Calculated properties

## trigonal Zn2SSe (space group P3m1), uniaxial strain ∥ [11-20]: +2%
Stillinger-Weber (force field) results
remark: without LO-TO splitting
ω_max(Γ): 443 cm⁻¹

## Ag2SiTeO6 (space group R3), +3.6% biaxial strain in the (0001) plane
DFT-LDA results
lattice parameter along the a axis: 5.147 angstrom
c-axis length: 15.92 angstrom
ρ: 6.376 g/cm³
average nearest-neighbor distance ⟨dNN⟩: 1.936 angstrom
smallest first-neighbour distance of silicon: 1.812 angstrom
longest Si bond length in the first coordination shell: 1.841 angstrom

## trigonal Zr2HfN3 (space group P-3m1), under biaxial strain of -2% in the (0001) plane
RPBE results
electronic density of states near the Fermi level (within about 0.2 eV): 0.286 states/eV per atom

## cubic PdCuAgSb (space group F-43m)
WC results
volume: 16.5 Å3/atom

## Bi3SbTe6, sheet
r2SCAN+SOC results
remark: doubtful: it includes the strain energy of another functional's geometry
heat of formation: -0.14 eV/atom

## TaNbP2 (space group P3m1)
DFT (PBE) results
volume: 19.6 Å3/atom

## monoclinic Ga4Tl4SSe7 (space group Pm)
PET-MAD-S 1.6+D3(BJ) (machine-learned potential) results
heat of formation: -0.48 eV/atom

## rhombohedral Ga2In2Sb3F3 (space group R3)
PET-MAD-S 1.6 (machine-learned potential) results
single-crystal elastic constant C11: 41.01 GPa
single-crystal elastic constant C12: 43.40 GPa
single-crystal elastic constant C13: 28.28 GPa
single-crystal elastic constant C33: 38.21 GPa
single-crystal elastic constant C44: 7.98 GPa

## rhombohedral ZrTiO4 (space group R-3m), under 20 GPa
rigid-ion Morse (force field) results
volume: 9.9 Å3/atom

## monoclinic YNbO4 (yttrium niobate) (space group P21/c), (001)-plane biaxial strain: +2.4%, cell clamped out of plane
MACE-MPA-0 (machine-learned potential) results
strain energy per atom: 17.20 meV/atom
direction-averaged in-plane stress σip (positive for tension): 7.981 GPa

## trigonal Hg4S2SeTe (space group P3m1)
DFT (PBEsol) results
volume: 28.6 Å3/atom

## CdCl2 (space group Fm-3m)
PBE+D3(BJ) results
ρ: 4.412 g/cm³
average nearest-neighbor distance ⟨dNN⟩: 2.819 angstrom
lattice parameter along the a axis: 6.511 angstrom
minimum distance from Cd to any other atom: 2.819 angstrom
measured: CdCl2 (R-3m): density = 4.05 g/cm³ (given as relative density)

## rutile titanium dioxide, under biaxial strain of -3% in the (100) plane
r2SCAN meta-GGA results
lowest q = 0 optical phonon frequency ν_opt (minus sign if imaginary): 115.9 cm⁻¹

## WCo (space group P-6m2), on the lattice of WRu
SevenNet-0 (machine-learned potential) results
G_VRH: 11.92 GPa
modulus of elasticity (Hill average): 34.24 GPa
single-crystal elastic constant C11: 136.5 GPa
single-crystal elastic constant C12: 116.4 GPa
single-crystal elastic constant C13: 69.85 GPa
single-crystal elastic constant C33: 84.69 GPa

## hexagonal GaP (gallium phosphide) (space group P-6m2)
PET-OMat-S (machine-learned potential) results
E − EZB: 550.1 meV/atom

## trigonal Mn6O (space group P-31m)
CHGNet 0.3.0 (machine-learned potential) results
remark: doubtful: it relaxed to a cell whose proportions differ from the given one's by over 8%
lowest q = 0 optical phonon frequency ν_opt (minus sign if imaginary): 24.09 cm⁻¹

## tetragonal AlCuTi2 (space group P4/mmm)
EAM (force field) results
lowest q = 0 optical phonon frequency ν_opt (minus sign if imaginary): 67.32 cm⁻¹

## chalcopyrite cadmium germanium phosphide (space group I-42d), uniaxial strain ∥ [100]: +1.5%
r2SCAN meta-GGA results
c-axis length: 10.76 angstrom
ρ: 4.542 g/cm³
average nearest-neighbor distance ⟨dNN⟩: 2.396 angstrom
smallest first-neighbour distance of cadmium: 2.572 angstrom
longest Cd bond length in the first coordination shell: 2.575 angstrom
mean lateral strain ε_lat: -0.503 %
measured: unstrained CdGeP2 (chalcopyrite, I-42d): density = 4.48 g/cm³; unstrained CdGeP2 (tetragonal, I-42d): a = 5.743, c = 10.774 Å

## thortveitite-type indium germanate, uniaxial strain ∥ [100]: +0.8%
DFT (PBE) results
lattice parameter along the a axis: 6.810 angstrom
cell parameter along the b axis: 8.919 angstrom
c-axis length: 4.996 angstrom
ρ: 5.464 g/cm³
average nearest-neighbor distance ⟨dNN⟩: 1.837 angstrom
smallest first-neighbour distance of indium: 2.145 angstrom
measured: In2Ge2O7 (C2/m): a = 6.647, b = 8.773, c = 4.918 Å (300 K, X-ray diffraction, on the paper's own axes)

## MnNiTi2O6 (space group R3)
DFT (PBEsol) results
remark: not the ground state
heat of formation: -2.29 eV/atom

## sibirskite (CaHBO3), under biaxial strain of -1% in the (001) plane
RPBE+D3 results
computed energy band gap: 5.27 eV

## CSi7 (space group Amm2)
r2SCAN meta-GGA results
heat of formation: 0.21 eV/atom

## rhombohedral TiZrMn2O6 (space group R3), under biaxial strain of -0.75% in the (0001) plane
DFT-LDA results
computed energy band gap: 0.91 eV

## rhombohedral AlBiSc2O6 (space group R3)
r2SCAN meta-GGA results
volume: 11.6 Å3/atom